HfZrGe2As2 [P4mm], neutral Xe interstitial, 24-atom cell
functional: SCAN+rVV10
near-Fermi-level density of states (DOS, window half-width ≈ 0.4 eV): 0.291 states/eV per atom

hexagonal WO₃ [No. 191], Pt at the W position, 11.1% Pt doping
functional: TASK
calculated widest band gap in the vicinity of the Fermi level: 0.777 eV
calculated E_gap (HOMO-LUMO): 0.000 eV
experiment: WO3 (hexagonal, P6/mmm): band gap 2.74 eV (nanostructure, UV-vis diffuse reflectance)

LaIr₄Zn₈ [No. 12]
functional: vdW-DF-C09
near-Fermi-level density of states (DOS, window half-width ≈ 0.4 eV): 0.405 states/eV per atom

Hf₂ZrTaSi₂ [No. 42], (110)-oriented surface, d_slab = 6.7 Å
functional: GGA-PBEsol
near-Fermi-level density of states (DOS, window half-width ≈ 0.2 eV): 0.883 states/eV per atom

ScRuFe₂C [No. 123], neutral Ru antisite on the Fe site, cell size N_atoms = 30
functional: r2SCAN meta-GGA
near-Fermi-level density of states (DOS, window half-width ≈ 0.4 eV): 0.603 states/eV per atom
spin polarization near EF: -50.37 %
total spin magnetic moment of the cell: 19.07 μ_B
largest atomic spin magnetic moment: 2.193 μ_B

Ga₂S₂Te [No. 109]
functional: GGA-PBEsol
lattice parameter along the a axis: 7.067 Å
cell parameter along the c axis: 10.10 Å

ZrFe12 [Immm]
functional: HSE06 hybrid DFT
largest atomic spin magnetic moment: 3.104 μ_B

SnPt4S10 [P-1]
functional: r2SCAN+rVV10
lattice parameter along the a axis: 3.570 Å
b: 8.243 Å
cell parameter along the c axis: 10.86 Å